{"compound": "zinc-blende NbN", "method": "PET-MAD-S 1.6 (machine-learned potential)", "volume [Å³ per atom]": 13.4, "lab value": "NbN (Fm-3m): volume 10.50 Å³/atom (diffraction)"}
{"compound": "WZrS3Se", "space_group": "P3m1", "system": "ε_biax = -1.2% in the (0001) plane", "method": "PBE+D3(BJ)", "volume [Å³ per atom]": 19.6}
{"compound": "SnSi7C8", "space_group": "P3m1", "method": "GFN1-xTB (tight binding)", "volume [Å³ per atom]": 11.5}
{"compound": "BN", "space_group": "P-6m2", "method": "optB88-vdW", "volume [Å³ per atom]": 8.8, "lab value": "BN (F-43m): volume 5.91 Å³/atom (diffraction)"}